Calculations on shandite-type Ni3In2S2 with DFT (r2SCAN) yield a net moment of 0.00 μB/atom.

With DFT (r2SCAN), we obtain for UIr3 (space group Pm-3m) a spin polarisation of the current, negative for the minority spin of -10 %, a lowest plasma frequency of any direction of 4.48 eV, a highest plasma frequency of any direction of 4.48 eV, a resistivity times mean free path of 10.1 10⁻¹⁶ Ω m², a resistivity times mean free path, along the best axis of 10.1 10⁻¹⁶ Ω m² and a resistivity times mean free path, along the worst axis of 10.1 10⁻¹⁶ Ω m².

With DFT (r2SCAN), we obtain for a (011) slab of silver aluminum oxide (space group No. 33) a surface energy of 1.26 J/m2.

With r2SCAN+rVV10, we obtain for TiFeCoAl (space group F-43m) a density of 6.63 g/cm³, an energy above competing phases of -20 meV/atom and a cohesive energy of 5.12 eV/atom.

When PbBrF (P4/nmm) is measured, the volume is 22.10 Å³/atom (diffraction). With HSE06+D3, we obtain for PbBrF (space group P4/nmm) a volume of 21.6 Å³/atom.

With the study of a defect (r2SCAN, against HSE06's band edges), we obtain for Cr on Al's site in Ag2Al2SeS3 (space group C2) a defect's formation energy in mid-gap, under the growth that favours it of 1.29 eV.

With a hydrogen-like model (on r2SCAN+rVV10's band mass), we obtain for Cd replacing In in Ag2In2Se3S (space group No. 5) (remark: a hydrogen-like estimate) a defect's acceptor level, above the valence-band top of 0.04 eV and a defect's deepest level, from the nearer band edge of 0.04 eV.

Calculations on Sc5Ni4Ge6 (space group Immm) with r2SCAN+rVV10 yield an energy of formation of -0.81 eV/atom.